DFT results

Rh3Si2 (space group P-3m1), -2% biaxial strain in the (0001) plane
functional: MACE-MPA-0 (machine-learned potential)
volume: 13.9 Å³/atom

Fe₄PtPdNi₂ (space group No. 25)
functional: EAM (force field)
volume: 12.1 Å³/atom

Li₂AgSn (space group No. 225)
functional: r²SCAN
volume: 17.1 Å³/atom
observed: volume = 17.68 Å³/atom (diffraction)

Zr₄CN₃ (space group No. 221), -4.5% (001) biaxial strain
functional: PET-MAD-S 1.6 (machine-learned potential)
volume: 11.4 Å³/atom

ilmenite-type ZnSnO3 (space group R-3)
functional: rigid-ion Morse (force field)
volume: 11.2 Å³/atom

ordered Hf₀.₇₅Zr₀.₂₅N (space group No. 221)
functional: PBE
volume: 11.8 Å³/atom

LiBeAs (space group P4/nmm), +1.5% biaxial strain in the (110) plane
functional: PBEsol+D3(BJ)
volume: 13.8 Å³/atom
observed: unstrained LiBeAs (P4/nmm): volume = 14.57 Å³/atom (diffraction)

Ruddlesden-Popper Sr₂MoO₄, -0.8% (100) biaxial strain
functional: PBEsol
volume: 13.6 Å³/atom

WSiC2 (space group R3m)
functional: PBEsol
volume: 11.5 Å³/atom

Ge5Si3 (space group P3m1), at 6 GPa
functional: PET-MAD-S 1.6 (machine-learned potential)
volume: 20.3 Å³/atom

Li2NbBiO6 (space group R3), R3 order with 54% unlike pairs
functional: PBEsol
volume: 11.9 Å³/atom

GeScSbTe₄ (space group No. 119), -0.75% uniaxial deformation along [001]
functional: MACE-MPA-0 (machine-learned potential)
volume: 30.9 Å³/atom